## cristobalite-like boron orthophosphate, +3% biaxial strain in the (100) plane
optB88-vdW results
theoretical band gap: 6.93 eV

## C2PdRb2 (space group P-3m1, no. 164)
PET-OMAD-S (machine-learned potential) results
remark: without LO-TO splitting
highest zone-center phonon: 1812 cm-1
measured: highest zone-centre phonon = 1842 cm⁻¹ (powder, Raman)

## Al2AsP (space group P-4m2, no. 115), +2% biaxial strain in the (001) plane, other dimensions held
GGA-PBEsol results
theoretical band gap: 1.20 eV

## CsCl-type AlIr
rev-vdW-DF2 results
mean Fermi velocity: 4.376 10⁵ m/s
Drude plasma energy (mean over directions): 4.403 eV
resistivity times mean free path, ρλ (mean over directions): 22.75 10⁻¹⁶ Ω m²

## CoAs (space group P63/mmc)
GGA-PBEsol results
bulk modulus: 186 GPa
measured: CoAs (MnP-type orthorhombic, Pnma): bulk modulus = 123 GPa (high-pressure diffraction)

## Hf3N4V (space group P4/mmm, no. 123)
GGA-PBEsol results
density: 12.31 g/cm³
mean distance to the nearest neighbour: 2.151 Å
lattice constant a: 3.131 Å
lattice constant c: 8.841 Å
mean distance from the V site to its 6 nearest neighbours: 2.198 Å

## zincblende cadmium monosulfide, at 4 GPa
PBEsol on HSE06 bands with spin–orbit coupling results
electron mobility at 300 K (mean over directions): 376.6 cm²/(V s)
hole mobility at 300 K (mean over directions): 34.79 cm²/(V s)
measured: CdS (hexagonal, P63mc) at ambient pressure: hole mobility = 50 cm²/(V s) (300 K, highest reported); CdS (sphalerite, F-43m) at ambient pressure: electron mobility = 20 cm²/(V s)

## barium monosilicide (space group Cmcm, no. 63)
GGA-PBEsol results
remark: doubtful
resistivity at 300 K: 61.8 μΩ cm